Computed values

We ran r2SCAN on ErPdCu4 [F-43m] and found that its average volume per atom is 14.1 A^3/atom. We ran r2SCAN on Ti5Mo3 [R-3m] and found that its average volume per atom is 16.2 A^3/atom. We ran r2SCAN on Sc2Cu17 [R-3m] and found that its average volume per atom is 12.9 A^3/atom. When Nb4BeC2 [P-3m1] is calculated with r2SCAN, the average volume per atom is 13.3 A^3/atom. We ran r2SCAN+rVV10 on chalcopyrite CuInSe2 and found that its average volume per atom is 24.2 A^3/atom. Experiment gives it a volume of 24.24 Å³/atom (diffraction). When Sr2CdP2 [Cmc2_1] is calculated with HSE06, the average volume per atom is 27.1 A^3/atom. When BaSb2 [P21/m] is calculated with r2SCAN, the average volume per atom is 36.2 A^3/atom. We ran r2SCAN+rVV10 on SnSi2Te6 [C2/c] and found that its average volume per atom is 34.4 A^3/atom. We ran r2SCAN+U on Sr2Ni(SeO3)3 [P-1] and found that its average volume per atom is 15.0 A^3/atom. We ran r2SCAN on LiHgPO4 [P-42_1m] and found that its average volume per atom is 12.2 A^3/atom. Experimentally, it has a volume of 12.14 Å³/atom (293 K, diffraction). When Na2PO3 [C2/m] is calculated with HSE06, the average volume per atom is 13.6 A^3/atom. When InGeO3 [P-31m] is calculated with HSEsol, the average volume per atom is 14.3 A^3/atom. When Sc3GeN2 [P2_1/m] (spin polarization neglected) is calculated with r2SCAN, the average volume per atom is 15.1 A^3/atom. When Mg2ZrSn [P4/nmm] is calculated with r2SCAN, the average volume per atom is 22.1 A^3/atom. We ran r2SCAN on MgZn2BeO4 [I-42m] and found that its average volume per atom is 10.4 A^3/atom. We ran r2SCAN on Ca2PbO4 [Pbam] and found that its average volume per atom is 13.8 A^3/atom. Experimentally, it has a volume of 13.73 Å³/atom (diffraction). We ran r2SCAN on Nb4SiC3 [P6_3/mmc] and found that its average volume per atom is 12.6 A^3/atom. We ran r2SCAN on Mg2GaSbN4 [Pmn2_1] and found that its average volume per atom is 12.8 A^3/atom. We ran r2SCAN on Bi3In5O12 [Ia-3d] and found that its average volume per atom is 14.5 A^3/atom. We ran r2SCAN on MgZrO3 [R3c] and found that its average volume per atom is 11.5 A^3/atom. When BaGa2As2 [P2/m] is calculated with r2SCANh, the average volume per atom is 25.9 A^3/atom. As measured, BaGa2As2 (P21/c) has a volume of 25.62 Å³/atom (200 K, diffraction). We ran r2SCAN on Ca4CdS5 [R3m] and found that its average volume per atom is 29.8 A^3/atom. We ran r2SCAN on RbLiCrO4 [P31c] and found that its average volume per atom is 16.4 A^3/atom. As measured, RbLiCrO4 (P63) has a volume of 16.92 Å³/atom (diffraction). When Bi2W2O9 [Pbcn] is calculated with r2SCANh, the average volume per atom is 13.5 A^3/atom. Experiment gives Bi2W2O9 (Pbcn) a volume of 13.41 Å³/atom (298 K, diffraction).